DFT results

PET-OMAD-S (machine-learned potential) predicts that Ag2SeBr6 (space group Fm-3m) has a volume of 27 Å³ per atom. HSE06@PBE predicts that Ca2WTeO8 (space group I-4) has a calculated band gap of 4.8 eV. GGA-PBE gives the magnesium zinc oxide MgZnO2 (space group Pm) (+0.5% biaxial strain in the (001) plane) a longest distance from O to its first shell of neighbours of 2.186 Å and a strain normal to the (001) plane of -0.287 %. HSE06@PBE gives In8TeSSe6 (space group R3m) (-3% biaxial strain in the (0001) plane) a calculated band gap of 1.5 eV. GGA-PBE predicts that the zirconium titanium nickel silicide ZrTi2NiSi4 (space group Pm) (+4.5% shear strain between [100] and [010]) has a density of states within about 0.2 eV of the Fermi level of 0.581 states/eV per atom, an energy relative to the unstrained cell of 6.479 meV/atom and a shear stress of 3.057 GPa. PET-MAD-S 1.6 (machine-learned potential) predicts that CsRbSbTlCl6 (space group F-43m) (remark: without LO-TO splitting) has a highest zone-center phonon of 262 cm⁻¹. As measured, InTe (Fm-3m) has a volume of 29.22 Å³/atom (diffraction). GGA-PBEsol gives the indium telluride InTe (space group Pnnm) a volume of 30 Å³ per atom. GGA-PBEsol predicts that marcasite-type RuAs2 (space group Pnnm) has a hole mass (harmonic mean over directions) of 0.282 m_e. PET-MAD-S 1.6 (machine-learned potential) gives the zirconium tantalum molybdenum carbide ZrTa2Mo3C6 (space group P2/m) (+2.4% biaxial strain in the (001) plane) a volume of 11 Å³ per atom. DFT-LDA gives WReS3Se (space group P3m1) (remark: doubtful: it includes the strain energy of another functional's geometry) a formation energy of -0.7 eV per atom. PBE0 gives the scandium gallium oxide ScGa3O6 (space group R3) a calculated smallest direct gap of 5.856 eV. HSE06@PBE gives wurtzite-derived ZnSiN2 a calculated band gap of 4.7 eV. Experiment gives unstrained MnSi (B20, P213) a saturation moment per atom of 0.2 μB (spontaneous moment per Mn; helimagnetic in zero field). GGA-PBEsol predicts that B20 MnSi (+1.2% uniaxial strain along [110]) has a magnetic moment of 0.5 μB per atom. DFT-LDA gives rutile ZnF2 (space group P42/mnm) an electron effective mass of 0.42 electron masses. GGA-PBEsol predicts that Ba8Sb4OH2 (space group I4/mmm) has a bulk modulus of 36 GPa. PBE+D3(BJ) predicts that Hg3S2Se (space group C2) has a volume of 25 Å³ per atom. DFT-LDA predicts that the yttrium scandium nitride YScN2 (space group Fd-3m) (remark: doubtful: it includes the strain energy of another functional's geometry) has a formation energy of -2.2 eV per atom. rev-vdW-DF2 predicts that PHF2 (space group P212121) (+1% biaxial strain in the (001) plane) has a volume of 14 Å³ per atom. PET-OMAD-S+D3(BJ) (machine-learned potential) predicts that the indium gallium sulfide InGaS2 (space group P63mc) (on the lattice of InGaSe2) (remark: without LO-TO splitting) has a highest zone-center phonon of 301 cm⁻¹. Experimentally, unstrained TiO2 (anatase, I41/amd) has a highest zone-centre phonon of 639 cm⁻¹ (powder, Raman). Buckingham (force field) predicts that anatase TiO2 (space group I41/amd) (-2.4% uniaxial strain along [001]) (remark: without LO-TO splitting) has a highest zone-center phonon of 818 cm⁻¹. GGA-PBE gives Si3Ge3N8 (space group Pm) (-2.4% biaxial strain in the (001) plane) an electron effective mass of 0.39 electron masses. GGA-PBE predicts that the vanadium cobalt carbide V3Co3C (space group Fd-3m) has a formation energy of -0.2 eV per atom. GGA-PBEsol gives intermetallic SrEu (space group Cmmm) (+4.5% shear strain between [010] and [001]) a mean distance to the nearest neighbour of 3.877 Å, a shortest distance from Sr to its first shell of neighbours of 3.877 Å and a longest distance from Sr to its first shell of neighbours of 3.884 Å. GGA-PBEsol gives Sc4O3Se3 (space group P2/m) (remark: doubtful: it includes the strain energy of another functional's geometry) a formation energy of -2.4 eV per atom. PET-OMat-S (machine-learned potential) gives NbPtNi2Si4 (space group Pm) a volume of 14 Å³ per atom. r²SCAN predicts that La2PbHfO6 (space group R-3) has an electron effective mass of 1.93 electron masses. GGA-PBE predicts that intermetallic TbV4Fe8 (space group I4/mmm) has a lattice constant a of 8.472 Å and a lattice constant c of 4.713 Å. PET-OMAD-S (machine-learned potential) gives the cadmium antimonide Cd3Sb2 (space group Pn-3m) a volume of 30 Å³ per atom. When Ta2O5 (β) is measured, the formation enthalpy is -489 kcal/mol, or -3.029 eV/atom (powder, 298.15 K, combustion bomb calorimetry). SevenNet-l3i5 (machine-learned potential) predicts that the tantalum oxide Ta2O5 (space group C2/m) (started as C2) has a formation energy of -2.7 eV per atom. DFT-LDA predicts that Pt3Ga7 (space group Im-3m) (remark: doubtful) has a density of states within about 0.4 eV of the Fermi level of 0.278 states/eV per atom. PET-OMat-S (machine-learned potential) predicts that GaBAsSb (space group Pmm2) has a volume of 21 Å³ per atom. GGA-PBE gives AgAsO3 (space group C2/c) a calculated band gap of 0.8 eV.